DFT results

titanium niobium tin arsenide (TiNbSn₂As₂) [P4mm] was studied in DFT-LDA, where its E_form equals -0.27 eV per atom.

Within DFT (PBEsol), calcium lithium zinc phosphide (Ca₃Li₂Zn₂P₄) [P-3m1] is found to have an E_form of -0.88 eV per atom.

Within r²SCAN+D4, magnesium cadmium zinc selenide (MgCd₂ZnSe₄) [R3m] (remark: without LO-TO splitting) is found to have an ω_max(Γ) of 309 1/cm.

scandium gold oxide (ScAuO₂) [P6₃/mmc] was studied in PBEsol+U (remark: without LO-TO splitting), where its ω_max(Γ) equals 690 1/cm.

intermetallic TaMoZnPt [Pmmm] was studied in MS-PBEl, where its E_form equals -0.28 eV per atom.

Within r²SCAN+D3(BJ)-ATM, Sr₃Sc₂O₅Te [P4/mmm] is found to have a V/N of 17.1 Å³ per atom.

Within r2SCAN meta-GGA, intermetallic Ru₂Al [P-3m1] (remark: not the ground state) is found to have a magnetic moment of 0.36 μB/atom.

Within HSE06 hybrid DFT, cobalt platinum nickel silicide (CoPtNiSi₃) [R3m] is found to have a computed band gap of 0.00 eV.

Ag₂PS₃ (silver hexathiohypodiphosphate) [Imm2] was studied in MACE-MPA-0 (machine-learned potential), where its E_form equals -0.14 eV per atom.

Within r2SCAN meta-GGA, cadmium lead sulfide (Cd₄PbS₅) [I4/mmm] is found to have a density of 6.283 g/cm³, an average nearest-neighbour interatomic distance of 2.691 Å, an a-axis lattice constant of 3.962 Å, a lattice constant c of 27.52 Å and an average nearest-neighbor distance at the 6-coordinate Pb site of 2.835 Å.

Within PBEsol+SOC, intermetallic MnCo₂Pd [P4mm] (at 9 GPa) is found to have a density of states within about 0.2 eV of the Fermi energy of 0.767 states/eV per atom, a maximum atom-resolved spin moment of 3.413 Bohr magnetons and a maximum on-site orbital magnetic moment (absolute value) of 0.080 Bohr magnetons.

Within HSE06+D3, RhClI2 [C2/m] is found to have a V/N of 30.4 Å³ per atom.

Within DFT (PBEsol), BaCuIn3 [Pm-3m] is found to have a softest optical mode frequency at q = 0 (negative if unstable) of -49.73 1/cm.

lanthanum gold zinc germanide (LaAuZn₂Ge) [I4mm] was studied in MS2, where its density of states within about 0.2 eV of the Fermi energy equals 0.404 states/eV per atom.

NiPt2Zn [P4/mmm] was studied in vdW-DF-C09, where its magnetic moment equals 0.10 μB/atom.

Within SOGGA, TaW3Mo2 [Cmm2] is found to have a computed band gap of 0.00 eV.

intermetallic InSc₂Hf [P4/mmm] was studied in HSE06 hybrid DFT, where its density of states within about 0.2 eV of the Fermi energy equals 0.775 states/eV per atom and its average electron speed at the Fermi level equals 3.820 10⁵ m/s.

iridium nickel silicide (IrNiSi₂) [Pmn2₁] was studied in DFT (PBEsol), where its softest optical mode frequency at q = 0 (negative if unstable) equals 101.2 1/cm.

α-arsenic (-3% uniaxial strain along [11-20], other dimensions held) was studied in DFT-LDA, where its softest optical mode frequency at q = 0 (negative if unstable) equals 151.0 1/cm.

Within DD-r²SCANH, LiLaRhSb [F-43m] is found to have a computed band gap of 0.98 eV.

Within HSE06 hybrid DFT, intermetallic MgHfPtZn [F-43m] is found to have a density of states within about 0.2 eV of the Fermi energy of 0.362 states/eV per atom, an average electron speed at the Fermi level of 5.093 10⁵ m/s, a VRH shear modulus G of 51.64 GPa, an aggregate Young's modulus Y (VRH) of 136.8 GPa, an elastic stiffness c11 of 165.2 GPa and an elastic stiffness c12 of 112.0 GPa.

Within HSE06 hybrid DFT, indium gallium nitride (InGa₃N₄) [Pmm2] is found to have a computed Eg (direct) of 2.060 eV. When InGa3N4 (alloy, P63mc) is measured, the band gap is 2.55 eV (film, 105 nm, 295 K, optical transmission).

MgPb4Se2S3 [Imm2] was studied in HSE06 hybrid DFT, where its computed band gap equals 0.85 eV.

CuAl2 [Cmcm] was studied in r2SCAN meta-GGA, where its V/N equals 14.2 Å³ per atom. Experiment gives CuAl2 (I4/mcm) a volume of 14.96 Å³/atom (diffraction).

Within HSE06 hybrid DFT, Al₂B₃N₅ [I-4m2] (at 8 GPa) is found to have a computed band gap of 3.72 eV.

intermetallic TiAu₅ [P-62m] (on the lattice of ScAu5) was studied in revTPSS (remark: doubtful: the average over energy may be far from the value at the Fermi level itself, and can even change the other way), where its density of states within about 0.2 eV of the Fermi energy equals 0.689 states/eV per atom.

Within DFT-LDA, TaNiP [P-6m2] is found to have a density of states within about 0.2 eV of the Fermi energy of 0.161 states/eV per atom and an average electron speed at the Fermi level of 3.563 10⁵ m/s.

barium strontium magnesium antimonide (BaSr₃Mg₂Sb₄) [Cm] was studied in r²SCAN+SOC, where its E_form equals -1.12 eV per atom.

Ga₄Bi₂AsSb [P3m1] was studied in MACE-MPA-0 (machine-learned potential), where its VRH shear modulus G equals 19.16 GPa, its aggregate Young's modulus Y (VRH) equals 50.39 GPa, its elastic stiffness c11 equals 69.05 GPa, its elastic stiffness c12 equals 34.86 GPa, its elastic stiffness c13 equals 28.12 GPa and its elastic stiffness c33 equals 89.70 GPa.

Within PBEsol+D3, calcium cadmium zinc telluride (Ca₂CdZn₃Te₆) [P3m1] is found to have an electron effective mass m* of 0.13 m_0.

magnesium cadmium oxide (MgCd₂O₃) [P-3m1] was studied in HSE06 hybrid DFT, where its computed band gap equals 2.04 eV.

PbAg₂SiS₃Se [P1] was studied in optPBE-vdW, where its E_form equals -0.48 eV per atom.